Crystal  Symmetry  System  Method  V/N [Å3/atom]  experiment
H2B4O7  P21  -  r2SCAN  7.0  -
ReFeAl4  Cmmm  -  r2SCAN  13.7  -
Sn3Ge2As2Te5  P3m1  -  rev-vdW-DF2  28.8  -
bismuth tetroxide (BiO2)  I41/amd  -  r2SCAN+D4  16.5  BiO2 (P21/m): volume = 23.80 Å³/atom (298 K, diffraction)
Ca2EuSbN  P4/mmm  -  r2SCAN  23.7  -
NaCoAlF6  R3  -  r2SCAN+U  11.8  -
ScTiRh2  I4/mmm  -  r2SCAN  15.6  -
AcSiO2N  Cmc21  -  r2SCAN  14.5  -
HfNiRhSi  P63mc  -  PBE  15.0  -
lithium tetrahydroborate (LiBH4)  F-43m  -  r2SCAN  8.3  -
ScCrC2  Pmmn  -  PBE  10.3  -
NaBeP  P63/mmc  -  HSE06  17.1  -
RbAgF5  P21  -  r2SCAN  16.2  -
Ag2V2F15  P-1  -  r2SCAN+U  15.6  -
BeSiF6  Imm2  -  r2SCAN  11.3  -
Mn3NTe  Pm-3m  -  r2SCAN  15.1  -
chromium diiodide (CrI2)  C2/m  -  r2SCAN+rVV10  32.5  CrI2 (Cmc21): volume = 33.43 Å³/atom (diffraction)
CsCuCd3Te4  C222  -  r2SCAN+rVV10  34.4  -
NaI7O18  P3  -  r2SCAN+rVV10  14.9  -
CuBe3S4  R3m  -  r2SCAN+rVV10  15.0  -
manganese trifluoride (MnF3)  R-3c  -  r2SCAN  13.6  MnF3 (C2/c): volume = 12.55 Å³/atom (diffraction)
TlBa2Br5  I4/mcm  -  r2SCAN+rVV10  34.0  -
CsLaNb2O7  P4/mmm  -  PBE  16.1  volume = 15.49 Å³/atom (296 K, diffraction)
strontium monofluoride (SrF)  Pm-3m  spin-restricted  PBE  23.4  -
La2YGe6  Pmm2  -  r2SCAN  23.2  -
C3N3Cl3  C2/c  -  r2SCAN+D4  17.1  C3N3Cl3 (Pmmn): volume = 21.63 Å³/atom (diffraction)
Na2Cu8Se5  P3m1  -  HSE06  18.4  -
KBe2F5  C2  -  r2SCAN+rVV10  12.4  -
Cs4TlBr5  C2/m  -  r2SCAN+rVV10  37.0  -
Ba2Ge5S12  P1  -  r2SCAN+rVV10  24.4  -
LiRu3Si2  I4/mmm  -  r2SCAN  12.1  -
LiMnO2  Cmc21  -  r2SCAN+U+rVV10  9.2  LiMnO2 (Pmmn): volume = 9.17 Å³/atom (diffraction)